DFT results

As measured, Co (cubic close-packed (fcc), nanocrystalline, Fm-3m) has an ordered moment of 1.8 μB (film, 21.6 nm, for Co, 300 K, SQUID magnetometry). Within PBEsol+SOC, fcc cobalt metal (-3% uniaxial strain along [001], other dimensions held) is found to have a density of states within about 0.2 eV of the Fermi energy of 1.143 states/eV per atom, a maximum site-projected spin moment of 1.576 Bohr magnetons and a maximum absolute m_orb over all atomic sites of 0.062 Bohr magnetons. CaNbS3 (Pm-3m) (on the lattice of SrNbS3) was studied in HSE06, where its density of states within about 0.2 eV of the Fermi energy equals 0.235 states/eV per atom. Ti5WRu4 (P4/mmm) (on the lattice of V5WRu4) was studied in r²SCAN+SOC, where its density of states within about 0.2 eV of the Fermi energy equals 0.438 states/eV per atom. HfFeRhTl (F-43m) was studied in SCAN, where its density of states within about 0.2 eV of the Fermi energy equals 0.311 states/eV per atom and its avg. Fermi velocity vF equals 2.155 10⁵ m/s.